Calculated properties

SrBa₂Si₆ in P-3m1, +1.5% biaxial strain parallel to (10-10), zero out-of-plane strain / DFT-PBEsol / calculated band gap 0.00 eV
AlYSe₃ in Imma / PBE0@PBE / calculated band gap 2.07 eV
NbTaAg₂O₆ in R3, (11-20) biaxial strain, ε = +2% / PBE0@PBE / calculated band gap 4.53 eV
chalcopyrite copper indium sulfide, uniaxially strained by +1.5% along [110], zero transverse strain / DFT-PBEsol / calculated band gap 0.00 eV; vs lab value: unstrained CuInS2 (chalcopyrite, I-42d): band gap 1.55 eV (single crystal, optical absorption)
α-manganese sulfate, nonmagnetic calculation / DFT-PBEsol / calculated band gap 0.00 eV
cubic strontium titanate in Pm-3m, (111) biaxial strain, ε = +0.75% / PBE0 / calculated band gap 4.00 eV; vs lab value: unstrained SrTiO3 (Pm-3m): band gap 3.2 eV (powder, photoelectrochemical photocurrent spectrum)
lanthanum manganite in Pnma, (001) biaxial strain, ε = -1.6% / DFT-PBEsol / calculated band gap 0.00 eV; vs lab value: unstrained LaMnO3 (orthorhombic perovskite, Pnma): optical gap 1.1 eV
polar orthorhombic zirconia / DFT-PBE / calculated band gap 3.92 eV; vs lab value: ZrO2 (phase not stated): band gap 5.8 eV (indirect)